Crystal  Space group  Case  experiment  Theory  Remark  Result
ordered AlP₀.₄As₀.₆  R3m, no. 160  +1% biaxial strain parallel to (0001)  -  PBE  -  unit-cell parameter a 4.027 Å; c lattice constant 48.62 Å; mass per unit volume 3.076 g/cm^3; average nearest-neighbor distance 2.432 Å; minimum first-shell coordination distance d_min of As 2.472 Å; maximum first-shell bond length around arsenic 2.481 Å
CsGdGeS₄  P2₁2₁2₁, no. 19  -  -  PBE+U  -  unit-cell parameter a 6.588 Å; cell length b 6.851 Å; c lattice constant 18.11 Å
MoReS₂Se₂  Pm, no. 6  -1.2% biaxial strain parallel to (001)  -  PBE+D3(BJ)  -  unit-cell parameter a 5.551 Å; cell length b 3.109 Å; c lattice constant 12.63 Å; mass per unit volume 7.684 g/cm^3; average nearest-neighbor distance 2.428 Å; minimum first-shell coordination distance d_min of Se 2.505 Å
Pb2Ga2Te5  P-3m1  -  -  rev-vdW-DF2  -  unit-cell parameter a 4.298 Å; c lattice constant 16.84 Å; mass per unit volume 7.344 g/cm^3; average nearest-neighbor distance 3.011 Å; minimum first-shell coordination distance d_min of Te 2.838 Å; maximum first-shell bond length around tellurium 3.212 Å
C₃N₃NbTi₅  P3m1, no. 156  -2% [11̄00] uniaxial strain  -  PBE  -  unit-cell parameter a 3.006 Å; c lattice constant 15.10 Å; mass per unit volume 5.697 g/cm^3; average nearest-neighbor distance 2.127 Å; minimum first-shell coordination distance d_min of Ti 2.109 Å; maximum first-shell bond length around titanium 2.168 Å
Ag3In3SnSb  Pmm2  -1.2% uniaxial strain along [010]  -  PBEsol  -  unit-cell parameter a 4.387 Å; cell length b 5.897 Å; c lattice constant 7.092 Å; mass per unit volume 8.222 g/cm^3; average nearest-neighbor distance 2.887 Å; minimum first-shell coordination distance d_min of Ag 2.821 Å
Ge₆TiVW  P2, no. 3  -2.4% [010] uniaxial strain  -  PBE  -  unit-cell parameter a 4.906 Å; cell length b 6.539 Å; c lattice constant 4.918 Å; mass per unit volume 8.716 g/cm^3; average nearest-neighbor distance 2.584 Å; minimum first-shell coordination distance d_min of Ti 2.610 Å
Al₂Si₂Sr  P3̄m1, no. 164  pressure: 2 GPa  Al2Si2Sr (trigonal CaAl2Si2-type, P-3m1) at ambient pressure: a = 4.19, c = 7.429 Å (powder XRD)  r2SCAN  -  unit-cell parameter a 4.152 Å; c lattice constant 7.352 Å; mass per unit volume 2.992 g/cm^3; average nearest-neighbor distance 2.633 Å; minimum first-shell coordination distance d_min of Si 2.507 Å; maximum first-shell bond length around silicon 2.559 Å
As₂Mn₃P₁₀  P2₁/c, no. 14  -  -  PBE  -  unit-cell parameter a 4.856 Å; cell length b 13.85 Å; c lattice constant 7.119 Å; cell angle beta (conventional cell) 102.4 degrees
ordered Ge₀.₂₅Si₀.₇₅O₂  C2, no. 5  pressure: 4 GPa  -  PBEsol  -  unit-cell parameter a 6.735 Å; cell length b 6.714 Å; c lattice constant 6.515 Å; mass per unit volume 3.212 g/cm^3; average nearest-neighbor distance 1.632 Å; minimum first-shell coordination distance d_min of Si 1.617 Å
AuCoSn₂  P3m1, no. 156  -  -  r2SCAN  -  unit-cell parameter a 4.107 Å; c lattice constant 15.97 Å; mass per unit volume 10.53 g/cm^3; average nearest-neighbor distance 2.597 Å; minimum first-shell coordination distance d_min of Co 2.388 Å; maximum first-shell bond length around cobalt 2.677 Å
Al₂As₃Ga  Imm2, no. 44  -  -  PBEsol  -  unit-cell parameter a 4.026 Å; cell length b 12.06 Å; c lattice constant 5.680 Å; mass per unit volume 4.195 g/cm^3; average nearest-neighbor distance 2.461 Å; minimum first-shell coordination distance d_min of Ga 2.467 Å
Lu2CdS4  Fd-3m  -  a = 11 Å (spinel), density = 5.85 g/cm³ (spinel)  PBE  -  unit-cell parameter a 11.11 Å; mass per unit volume 5.717 g/cm^3; average nearest-neighbor distance 2.606 Å
ordered Cd₀.₅Zn₀.₅S  R3m, no. 160  -0.8% [0001] uniaxial strain  -  r2SCAN  -  unit-cell parameter a 3.977 Å; c lattice constant 19.55 Å; mass per unit volume 4.499 g/cm^3; average nearest-neighbor distance 2.381 Å; minimum first-shell coordination distance d_min of Zn 2.314 Å; maximum first-shell bond length around zinc 2.397 Å
MoReS₃Se  P3m1, no. 156  -  -  PBE+D3(BJ)  -  unit-cell parameter a 3.174 Å; c lattice constant 24.35 Å; mass per unit volume 7.149 g/cm^3; average nearest-neighbor distance 2.417 Å
HfV2O7  Pa-3  -  a = 8.753 Å (diffraction)  PBEsol  -  unit-cell parameter a 8.868 Å; mass per unit volume 3.737 g/cm^3; average nearest-neighbor distance 1.733 Å; minimum first-shell coordination distance d_min of V 1.690 Å; maximum first-shell bond length around vanadium 1.760 Å
NaMn7O7F  P3m1  +1.6% uniaxial strain along [0001]  -  PBE  not the ground state  unit-cell parameter a 3.435 Å; c lattice constant 22.19 Å; mass per unit volume 3.943 g/cm^3; average nearest-neighbor distance 2.080 Å; minimum first-shell coordination distance d_min of Mn 2.050 Å; maximum first-shell bond length around manganese 2.139 Å
ordered In₀.₂₅Ga₀.₇₅S  P3m1, no. 156  +2% biaxial strain parallel to (0001)  -  r2SCAN+D3(BJ)  -  unit-cell parameter a 3.715 Å; c lattice constant 15.57 Å; mass per unit volume 4.035 g/cm^3; average nearest-neighbor distance 2.398 Å; minimum first-shell coordination distance d_min of Ga 2.366 Å; maximum first-shell bond length around gallium 2.617 Å
AlNb₄Te₈  F4̄3m, no. 216  +1.5% biaxial strain parallel to (111)  -  PBEsol  -  unit-cell parameter a 11.12 Å; mass per unit volume 6.851 g/cm^3; average nearest-neighbor distance 2.680 Å; minimum first-shell coordination distance d_min of Te 2.635 Å; maximum first-shell bond length around tellurium 2.994 Å; ε_zz (z normal to the (111) plane) -1.398 %
F₆MnRb₃  P1̄, no. 2  -  -  PBE+U  -  unit-cell parameter a 6.262 Å; cell length b 6.397 Å; c lattice constant 6.526 Å
Mo4STe7  P3m1  -1.2% biaxial strain in the (0001) plane  -  rev-vdW-DF2  -  unit-cell parameter a 3.446 Å; c lattice constant 27.86 Å; mass per unit volume 7.588 g/cm^3; average nearest-neighbor distance 2.675 Å; minimum first-shell coordination distance d_min of Te 2.715 Å; maximum first-shell bond length around tellurium 2.733 Å
PbS₂Sn  Pmn2₁, no. 31  -  PbS2Sn (teallite, GeS type, Pnma): density = 6.501 g/cm³ (298 K, X-ray diffraction)  rev-vdW-DF2  -  unit-cell parameter a 4.124 Å; cell length b 11.60 Å; c lattice constant 4.272 Å; mass per unit volume 6.341 g/cm^3; average nearest-neighbor distance 2.695 Å
F₄HgMn  I4/mcm, no. 140  -  -  PBE+U  -  unit-cell parameter a 5.456 Å; c lattice constant 11.05 Å
AsPPbRu  P3m1, no. 156  -  -  PBEsol  -  unit-cell parameter a 3.588 Å; c lattice constant 8.237 Å; mass per unit volume 7.489 g/cm^3; average nearest-neighbor distance 2.416 Å